RbSc2F7 (space group Cmmm)
functional: r2SCAN+D3(BJ)-ATM
m_e*: 2.49 m_0

ZnIn₄P₄S (space group R3m)
functional: HSE12s
calculated bandgap energy: 1.40 eV

TaNi₂Cu (space group I-4m2)
functional: r²SCAN
theoretical density: 12.13 g/cm^3
average nearest-neighbor distance ⟨d_NN⟩: 2.548 Å
cell parameter a: 3.603 Å
c-axis length: 7.630 Å
⟨d⟩ from the Ta site to its 12 NNs: 2.598 Å

HfZrS4 (space group P2/m), -1% uniaxial strain along [010]
functional: HSE06+D3
calculated bandgap energy: 1.73 eV

Ca2Mg2AsS2Cl (space group Imm2)
functional: HSE03
m_e*: 0.25 m_0

Fe₂Ni₂Ga (space group R-3m)
functional: SevenNet-0 (machine-learned potential)
single-crystal elastic constant C44: 39.64 GPa
Poisson's ratio (Voigt–Reuss–Hill average): 0.372
isotropic aggregate V_P: 4.780 km s⁻¹
polycrystalline transverse sound velocity: 2.160 km s⁻¹
θ_D^el: 319.4 K

AlSc₄InN₆ (space group P3m1)
functional: GGA-PBEsol
hole effective mass m_h* harmonically averaged over directions: 0.500 m_0
Voigt–Reuss–Hill shear modulus: 144.3 GPa
VRH Young's modulus: 353.1 GPa
single-crystal elastic constant C11: 418.6 GPa
single-crystal elastic constant C12: 120.6 GPa

ZrNiAl (space group P6₃/mmc)
functional: WC
calculated bandgap energy: 0.00 eV

CaP₂O₆ (space group C2/m)
functional: optPBE-vdW
calculated bandgap energy: 4.90 eV

InGa5Sb6 (space group P3m1), -3% biaxial strain in the (10-10) plane
functional: r²SCAN
c-axis length: 21.02 Å
theoretical density: 5.768 g/cm^3
average nearest-neighbor distance ⟨d_NN⟩: 2.625 Å
distance from indium to the closest atom in its first coordination shell: 2.728 Å
maximum first-shell bond length around indium: 2.767 Å
ε_⊥ (normal to the (10-10) plane): 1.966 %

ordered Pt₂Ge₀.₅Si₀.₅ (space group P4/mmm)
functional: HISS
volume per atom: 15.7 Å^3/atom

Sr₂MgCdAl₈ (space group Immm)
functional: SevenNet-l3i5 (machine-learned potential)
Voigt–Reuss–Hill shear modulus: 18.77 GPa
VRH Young's modulus: 49.91 GPa
ω_max(Γ) of the simulation cell: 306.6 1/cm
enthalpy of mixing ΔH_mix from the P6/mmm end members SrMgAl₄ and SrCdAl₄: -5.261 meV/atom
Poisson's ratio (Voigt–Reuss–Hill average): 0.329
isotropic aggregate V_P: 4.783 km s⁻¹

K2TiH5 (space group P4/mmm)
functional: r²SCAN
formation energy: -0.21 eV atom⁻¹

Zn₄S₂SeTe (space group P3m1)
functional: BEEF-vdW
Voigt–Reuss–Hill shear modulus: 25.82 GPa
VRH Young's modulus: 66.70 GPa
single-crystal elastic constant C11: 89.44 GPa
single-crystal elastic constant C12: 38.54 GPa
single-crystal elastic constant C13: 29.13 GPa

HfTaW₂Si₂ (space group Fmm2)
functional: r²SCAN
formation energy: -0.38 eV atom⁻¹

Ca₂PdAuP₂ (space group Amm2)
functional: HSEsol
volume per atom: 19.9 Å^3/atom

Hf₂CN₄ (space group P-3m1)
functional: r²SCAN
remark: without LO-TO splitting
highest Γ-point phonon frequency: 2145 1/cm

Y3GaN (space group Pm-3m)
functional: HSE
wavenumber of the lowest-lying optical phonon at the Brillouin zone centre (negative if imaginary): 109.8 1/cm

LaPdCu₂ (space group R3m)
functional: HSE
formation energy: -0.45 eV atom⁻¹

Sc2YN3 (space group Immm)
functional: LDA
remark: without LO-TO splitting
highest Γ-point phonon frequency: 562 1/cm

LiRhSe2 (space group R-3m)
functional: MS0
m_e*: 0.62 m_0

GaAl₃B₂P₆ (space group P3m1)
functional: GGA-PBEsol
polycrystalline transverse sound velocity: 4.473 km s⁻¹
θ_D^el: 571.9 K

W₂AlC (space group Cm)
functional: r²SCAN
calculated bandgap energy: 0.00 eV

CaCuTeF (space group P4/nmm), biaxially strained by -1.5% in the (001) plane
functional: PBEsol+SOC
strain energy: 2.572 meV/atom
average in-plane stress (σ_xx + σ_yy)/2 (tensile > 0): -1.537 GPa

LuBi₃O₄Br₄ (space group I4mm)
functional: r2SCAN+D3(BJ)
formation energy: -1.83 eV atom⁻¹

HfTiMoNi (space group P4mm)
functional: GGA-PBEsol
remark: without LO-TO splitting
highest Γ-point phonon frequency: 277 1/cm

CoSnSi (space group P2₁/m)
functional: HSE
wavenumber of the lowest-lying optical phonon at the Brillouin zone centre (negative if imaginary): 94.31 1/cm

ZnTe (space group F-43m), +1.5% biaxial strain in the (111) plane
functional: LDA
calculated direct gap E_g,dir: 1.124 eV
lab value: unstrained ZnTe (zincblende, F-43m): band gap = 2.3 eV

rhombohedral BaTiO3 (space group R3m)
functional: mBEEF
volume per atom: 13.2 Å^3/atom
lab value: volume = 12.84 Å³/atom (diffraction)

Cs₂AsF₅ (space group I4mm)
functional: DD-PBE0
calculated direct gap E_g,dir: 8.742 eV

NaLa2TaSO5 (space group Pc)
functional: r²SCAN
volume per atom: 16.6 Å^3/atom

Sr₃SSe₂ (space group P-3m1), 2 GPa
functional: GGA-PBEsol
wavenumber of the lowest-lying optical phonon at the Brillouin zone centre (negative if imaginary): 86.37 1/cm
orientationally averaged electronic relative permittivity ε_r,∞: 5.331
mean long-wavelength refractive index: 2.309
birefringence n_∥ − n_⊥ relative to the optic axis: -0.004